GGA-PBEsol run on La₃HfN₂ (I4/mmm, tetragonal) finished: average volume per atom = 21.3 Å³/atom
GGA-PBEsol run on Hf4ZrC4 (I4/m) finished: average volume per atom = 13.7 Å³/atom
GGA-PBEsol run on CrAu₈ (I4/mmm, tetragonal) finished: average volume per atom = 16.7 Å³/atom
r2SCAN+D4 run on C₁₅H₇Cl₂N₄O₂ (P2₁/c, monoclinic) (remark: doubtful: the cell isn't fully relaxed) finished: average volume per atom = 11.4 Å³/atom [expt.: volume = 11.85 Å³/atom (293 K, diffraction)]
DFT-LDA run on MgCdTe2 (P4/mmm) finished: average volume per atom = 25.7 Å³/atom
HSE run on SrRuTeO₆ (P312, trigonal), -2.25% (0001) biaxial strain finished: average volume per atom = 13.8 Å³/atom
HSE06+D3 run on C4H12Cl2PtS2 (P21/c), at 1 GPa finished: average volume per atom = 10.8 Å³/atom
PET-OMat-S (machine-learned potential) run on InGaNAs (Cm) finished: average volume per atom = 19.5 Å³/atom
r²SCAN run on Cu₂CdGeS₂Te₂ (Fmm2, orthorhombic), uniaxial [001] strain of -0.75% finished: average volume per atom = 23.9 Å³/atom
r²SCAN run on LaCa6 (R-3) finished: average volume per atom = 42.1 Å³/atom
r²SCAN run on Sc4AsSe3 (Cmmm), +3% uniaxial strain along [010] finished: average volume per atom = 21.0 Å³/atom
r²SCAN run on MgPbBi₂ (P4/mmm, tetragonal) finished: average volume per atom = 29.3 Å³/atom
GGA-PBEsol run on YZrFe₂CGe₂ (Cm, monoclinic) finished: average volume per atom = 14.7 Å³/atom
GGA-PBEsol run on inverse Heusler Mn₂CoSi finished: average volume per atom = 10.8 Å³/atom
r²SCAN run on HfMn₂Al₅ (I4/mmm, tetragonal) finished: average volume per atom = 15.2 Å³/atom
rVV10 run on 1T-Sc₂CCl₂ finished: average volume per atom = 18.3 Å³/atom
AM05 run on ditungsten nitride (P4₂/mnm, tetragonal) finished: average volume per atom = 12.4 Å³/atom
BEEF-vdW run on MgHg₄S₂Se₃ (R3m, rhombohedral) finished: average volume per atom = 29.2 Å³/atom
HSE06+D3 run on PoBiBr (P3m1, trigonal), uniaxial [11-20] strain of +3% finished: average volume per atom = 36.3 Å³/atom
r²SCAN run on Pb2ZrO2Se2 (I4/mmm) finished: average volume per atom = 20.5 Å³/atom
r²SCAN run on Ta8Sb (I4/mmm) finished: average volume per atom = 18.4 Å³/atom
GGA-PBEsol run on CsHg₂AlTe₄ (I222, orthorhombic) finished: average volume per atom = 37.4 Å³/atom
r2SCAN+D3(BJ) run on TaW₃S₇Te (P3m1, trigonal), uniaxial [11-20] strain of -1.5% finished: average volume per atom = 18.9 Å³/atom
SG4 run on CuAuNiSn₂ (P3m1, trigonal) finished: average volume per atom = 17.2 Å³/atom
GGA-PBEsol run on CdZn3SeTe3 (Amm2) finished: average volume per atom = 28.0 Å³/atom
HSEsol run on TiZn₂Al₅ (C2/m, monoclinic), -2% (010) biaxial strain finished: average volume per atom = 15.3 Å³/atom
MACE-MPA-0 (machine-learned potential) run on In3BiTe2 (I4/mmm) finished: average volume per atom = 31.1 Å³/atom
HSE run on Li2HgSiS2Se2 (Aem2) finished: average volume per atom = 22.6 Å³/atom
GFN1-xTB (tight binding) run on WSSe (P3m1, trigonal) (remark: doubtful: it relaxed to a cell whose proportions differ from the given one's by over 8%) finished: average volume per atom = 17.8 Å³/atom
GGA-PBEsol run on BaCo₂Si (P6₃/mmc, hexagonal) finished: average volume per atom = 19.4 Å³/atom
r²SCAN run on alpha-nickel molybdate, +0.8% (100) biaxial strain finished: average volume per atom = 12.2 Å³/atom
PET-OMat-S (machine-learned potential) run on CsBe2I5 (C2) finished: average volume per atom = 41.0 Å³/atom